The (010) surface plane of MoP2 in #36 (22.5 Å film) was studied in PBE, where its N(E) within ~0.2 eV of EF equals 0.226 states/eV per atom.
The (010) surface of TiGeO4 in Cmmm (13.0 Å film) was studied in PBE, where its electron affinity χ equals 6.38 eV.
Within vdW-DF-C09, AlNi in C2/m (remark: doubtful: it includes the strain energy of another functional's geometry) is found to have a ΔH_mix from the Fm-3m end members Al and Ni of -456.6 meV/atom.
Lithium replacing cadmium (LiCd) in pyrochlore Cd2Ta2O7 (1 in 8) was studied in PBEsol, where its lattice parameter along the a axis equals 10.42 Å, its mean dopant-site bond length (CN = 2) equals 2.022 Å and its relative variation of the volume per atom equals 0.632 %.
Within PET-OMAD-S (machine-learned potential), Ir substituting for Pt in PtIn2 in Fm-3m (1 in 8) is found to have a substitution energy of 0.99 eV.
Within PET-OMat-S (machine-learned potential), a neutral Li interstitial in GaAl3N4 in Cm (32-atom cell, from the pure elements) is found to have a formation energy E_f of 1.68 eV.
The (110) surface of MnNiAl2 in P4/mmm (3.9 Å film) was studied in LDA, where its surface energy equals 2.12 J m⁻².
The (100) surface plane of Co2NiSi6 in #139 (7.5 Å film) was studied in PBE, where its N(E) within ~0.2 eV of EF equals 0.528 states/eV per atom.
α-GeSe was studied in rev-vdW-DF2, where its lattice parameter along the a axis equals 11.07 Å, its b-axis lattice constant equals 3.898 Å, its lattice parameter c equals 4.372 Å, its volumetric mass density equals 5.336 g/cm³, its average nearest-neighbor distance equals 2.584 Å and its mean interlayer distance equals 5.537 Å. In the lab, it shows a = 10.842, b = 3.839, c = 4.395 Å (295 K, powder XRD, on the paper's own axes) and a density of 5.6 g/cm³ (orthorhombic, 298 K).
Within PBEsol, the (110) surface plane of ZnO in #136 (9.8 Å film) is found to have a surface energy of 1.02 J m⁻².
The (110) surface of NiCu2 in Immm (10.2 Å film) was studied in PBEsol, where its work function φ equals 5.09 eV.
The (110) surface plane of CoCuAl in #216 (5.9 Å film) was studied in r2SCAN, where its calculated E_gap equals 0.00 eV.
A neutral oxygen interstitial defect (O_i) in ordered Hf0.25Ti0.75N in #221 (32-atom cell, from the pure elements) was studied in PBE (remark: doubtful: it includes the strain energy of another functional's geometry), where its formation energy E_f equals 1.40 eV.
Within PBE, the (100) surface plane of PbSi2C3 in #44 (4.9 Å film) is found to have a work function φ of 4.54 eV.
The (0001) surface of Lu in P63/mmc (10.7 Å film) was studied in LDA (remark: doubtful: it includes the strain energy of another functional's geometry), where its surface energy equals 1.34 J m⁻².
Within PET-OMAD-S (machine-learned potential), Sc4AlGaN6 in #8 is found to have a formation energy per atom of -1.60 eV/atom.
The (001) surface plane of CrB in #63 (8.7 Å film) was studied in WC (remark: doubtful), where its N(E) within ~0.2 eV of EF equals 0.953 states/eV per atom.
Neutral interstitial silicon (Si_i) in ordered Si0.375Ge0.625 in #215 (32-atom cell, Si-rich) was studied in r2SCAN, where its formation energy E_f equals 4.61 eV.
Sr3CaPd4In2 in #1 was studied in r2SCAN, where its volume per atom equals 25.1 Å^3/atom.
Within PBEsol, Sc3Ga5BAl3N12 in P31m is found to have a polycrystalline P-wave velocity of 7.750 km/s, a shear sound speed (polycrystalline) of 3.890 km/s and a ΘD (elastic) of 579.2 K.
Within PBE+D3(BJ), a sheet of beta-InSe in P63/mmc (2 layers) is found to have an electron affinity χ of 4.55 eV. Experiment gives InSe (layered, R3m) an electron affinity of 4.45 eV (few layers).
Within RPBE+D3(BJ), the (110) surface plane of B2 CsI (19.1 Å film) is found to have a calculated Eg (direct) of 3.688 eV. As measured, bulk CsI (Pm-3m) has a band gap of 6.2 eV.
A slab model of the (110) surface of FePt (about 8 Å thick, with Ni for the outermost Fe) was studied in vdW-DF-cx, where its N(E) within ~0.2 eV of EF equals 0.863 states/eV per atom, its spin polarisation in the vicinity of the Fermi level equals -24.77 % and its maximum site-projected spin moment equals 3.069 μ_B.
ordered Hf0.5Ti0.5Si2 in #38 was studied in RPBE, where its N(E) within ~0.4 eV of EF equals 0.279 states/eV per atom.